Computed values

[r2SCAN+D4] BCMo2 (No. 63): lattice constant a = 3.090 Å, lattice constant b = 17.354 Å, lattice constant c = 3.058 Å
[BEEF-vdW] α-BiB3O6 (C2): lattice constant a = 6.946 Å, lattice constant b = 5.509 Å, lattice constant c = 6.692 Å, cell angle β = 105.61 degrees; vs observed: a = 7.12, b = 4.995, c = 6.508 Å (four-circle X-ray diffraction, on the paper's own axes)
[revTPSS] hP12-B2W (No. 194): lattice constant a = 2.997 Å, lattice constant c = 13.953 Å; vs observed: a = 2.986, c = 13.887 Å (polycrystal, Guinier X-ray powder diffraction)
[vdW-DF2] thallium mercury selenide (Tl2Hg3Se4) (No. 15): lattice constant a = 13.000 Å, lattice constant b = 7.222 Å, lattice constant c = 14.634 Å, cell angle β = 115.48 degrees
[DFT (PBEsol)] silver gold telluride (AgAuTe4) (No. 13): lattice constant a = 8.845 Å, lattice constant b = 4.356 Å, lattice constant c = 10.118 Å, cell angle β = 124.33 degrees; vs observed: b = 4.478 Å (X-ray structure refinement, on the paper's own axes)
[DFT (PBE)] γ-N4Si3: lattice constant a = 7.789 Å; vs observed: a = 7.732 Å (cubic spinel (c-N4Si3), 0 K, synchrotron x-ray powder diffraction)
[LAK] B1 HLi: lattice constant a = 4.020 Å; vs observed: a = 4.08 Å (NaCl type, 298 K)
[rev-vdW-DF2] iron germanide (Fe2Ge3) (No. 116): lattice constant a = 5.508 Å, lattice constant c = 8.944 Å; vs observed: a = 5.599, c = 8.953 Å (single crystal, 298 K, single-crystal X-ray diffraction)
[PBE0] La-V-Al compound LaV2Al20 (No. 227): lattice constant a = 14.492 Å; vs observed: a = 14.622 Å (diffraction)
[r2SCAN+D3] pyrochlore O7Sn2Ta2: lattice constant a = 10.603 Å; vs observed: a = 10.475 Å (pyrochlore, powder)
[DFT (r2SCAN)] thallium cadmium tin selenide (Tl2CdSnSe4) (No. 121): lattice constant a = 8.161 Å, lattice constant c = 6.933 Å; vs observed: a = 8.048, c = 6.857 Å (X-ray diffraction)
[HSE06+D3] CaCuP2O7 (P21/c): lattice constant a = 5.182 Å, lattice constant b = 8.003 Å, lattice constant c = 13.161 Å, cell angle β = 111.87 degrees
[LAK] Td-Te2W: lattice constant a = 3.547 Å, lattice constant b = 6.376 Å, lattice constant c = 15.371 Å; vs observed: a = 3.496, b = 6.282, c = 14.073 Å (orthorhombic Td, earlier experimental lattice parameter, on the paper's own axes)
[SCAN] antifluorite Mg2Sn (Fm-3m): lattice constant a = 6.724 Å; vs observed: a = 6.75 Å (300 K)
[r2SCAN+D3] DyVO4 (I41/amd): lattice constant a = 7.099 Å, lattice constant c = 6.257 Å; vs observed: a = 7.148, c = 6.308 Å (powder)
[vdW-DF3-opt2] rhombohedral perovskite AlO3Pr: lattice constant a = 5.360 Å, lattice constant c = 12.984 Å; vs observed: a = 5.334, c = 12.97 Å (rhombohedral, hexagonal cell)
[PBE0] potassium lead chloride (KPb2Cl5) (No. 14) (remark: it relaxed far from the starting structure): lattice constant a = 8.894 Å, lattice constant b = 8.121 Å, lattice constant c = 12.657 Å, cell angle β = 90.22 degrees
[DFT (PBEsol)] ThOSe (P4/nmm): lattice constant a = 4.000 Å, lattice constant c = 6.993 Å; vs observed: a = 4.038, c = 7.019 Å (PbFCl type, X-ray diffraction)
[r2SCAN+D4] B2H4O4 (No. 14): lattice constant a = 7.205 Å, lattice constant b = 7.623 Å, lattice constant c = 6.883 Å, cell angle β = 114.53 degrees
[RPBE] hexagonal Na3Sb: lattice constant a = 5.455 Å, lattice constant c = 9.707 Å; vs observed: a = 5.355, c = 9.496 Å (Na3As type)
[DFT (r2SCAN)] B2CLuNi2 (No. 139): lattice constant a = 3.446 Å, lattice constant c = 10.537 Å; vs observed: a = 3.464, c = 10.631 Å (diffraction)
[revTPSS] CdSiP2 (I-42d): lattice constant a = 5.703 Å, lattice constant c = 10.429 Å; vs observed: a = 5.678 Å
[vdW-DF2] cubic spinel Ge3N4: lattice constant a = 8.511 Å; vs observed: a = 8.213 Å (γ, spinel)
[BLYP] B20 OsSi: lattice constant a = 4.896 Å; vs observed: a = 4.727 Å (experimental value quoted from Göransson et al.)